Simulation summary

Crystal & Space group & Case & Method & Remark & Result & measured \\
\hline
Ga2Ti7O6 & C2/m & - & r²SCAN & - & square root of the per-axis mean-square displacement (MSD) of Ga at 0 K 0.039 Å; square root of the per-axis mean-square displacement (MSD) of Ti at 0 K 0.040 Å; square root of the per-axis mean-square displacement (MSD) of O at 0 K 0.051 Å & - \\
CaZn(AsO4)(OH) & P212121 & electrons & HSE06+SOC & - & thermopower at 900 K for a doping level of 1e+18 cm⁻³ -524 uV/K; thermopower at 900 K for a doping level of 1e+19 cm⁻³ -327 uV/K; thermopower at 900 K for a doping level of 1e+20 cm⁻³ -148 uV/K & - \\
NdTiO3 & Pnma & at 300 K & r²SCAN+U & - & phonon frequency below which 50% of the heat is carried 64 cm^-1; phonon frequency below which 90% of the heat is carried 263 cm^-1 & - \\
NH4AlF4 & P42/mbc & - & r²SCAN and r²SCAN+rVV10 & - & highest polar LO phonon frequency 3361 cm^-1 & - \\
Na2MgGeO4 & Pc, monoclinic & n-type conduction & r²SCAN+SOC & - & thermopower at 600 K for a doping level of 1e+18 cm⁻³ -470 uV/K; thermopower at 600 K for a doping level of 1e+19 cm⁻³ -276 uV/K; thermopower at 600 K for a doping level of 1e+20 cm⁻³ -108 uV/K & - \\
CaTa2O3(PO4)2 & C2/c, monoclinic & - & r²SCAN & - & √⟨u_a²⟩ of Ca at 298 K 0.099 Å; rms displacement u_rms of Ca along [010] at T = 298 K 0.079 Å; 298 K rms displacement ⟨u_c²⟩^(1/2) of calcium atoms 0.092 Å; √⟨u_a²⟩ of Ta at 298 K 0.060 Å; rms displacement u_rms of Ta along [010] at T = 298 K 0.062 Å; 298 K rms displacement ⟨u_c²⟩^(1/2) of tantalum atoms 0.063 Å & - \\
ordered HgSn0.5Si0.5As2 & I-4, tetragonal & - & r²SCAN+SOC & The undoped crystal's own electrons and holes change the coefficient by 10 μV/K or more up to 10¹⁹ per cm³ at 300 K, up to 10²⁰ at 600 K and up to 10²⁰ at 900 K, and the second set's often at heavier doping and lower temperature too. Those values, of which some even have their sign reversed, hang on the gap, and on giving electrons and holes the same relaxation time. r2SCAN usually makes a gap too narrow & intrinsic electrical conductivity in the a direction divided by the relaxation time at 300 K 0.54 ×10¹⁸ per Ω m s; intrinsic electrical conductivity in the a direction divided by the relaxation time at 600 K 1.6 ×10¹⁸ per Ω m s; intrinsic electrical conductivity in the a direction divided by the relaxation time at 900 K 3.0 ×10¹⁸ per Ω m s; ratio of c-axis electrical conductivity to relaxation time at 300 K without doping 0.78 ×10¹⁸ per Ω m s; ratio of c-axis electrical conductivity to relaxation time at 600 K without doping 1.9 ×10¹⁸ per Ω m s; ratio of c-axis electrical conductivity to relaxation time at 900 K without doping 3.3 ×10¹⁸ per Ω m s & - \\
Ba3Mo2O8 & C2, monoclinic & - & r²SCAN+U & - & cell volume per atom 16.9 A^3/atom & - \\
AgAlTeS & Cc, monoclinic & temp. 300 K & r²SCAN+rVV10 & - & third-order anharmonic force in classically sampled thermal configurations as a percent of the harmonic force 21; percentage share of four-phonon interactions in the scattering of heat-conducting phonons 22; wave-like tunneling share of κ_L in percent 8 & - \\
MgGa2O4 & P4122 & - & r²SCAN & without LO-TO splitting & highest optical phonon frequency at Γ 736 cm^-1 & MgGa2O4 (alloy, Fd-3m): highest zone-centre phonon = 752.2 cm⁻¹ (Raman) \\
Rb3NpO4(OH)2·3H2O & C2/c, monoclinic & - & r²SCAN & - & static k value 7.3 & - \\
BSF & P21/m, monoclinic & - & r²SCAN+rVV10 & - & mean force-constant self-term for B 369 N/m; mean force-constant self-term for S 232 N/m; mean force-constant self-term for F 246 N/m & - \\